Computed values

A (101)-oriented surface of Zr₂Si in I4/mcm (6.2 Å thick layer) was studied in LDA, where its work function equals 3.11 eV. gamma-P3N5 in Imm2 was studied in MACE-MPA-0+D3(BJ) (machine-learned potential), where its volume equals 9.2 Å³ per atom. Experiment gives P3N5 (Imm2) a volume of 9.25 Å³/atom (diffraction).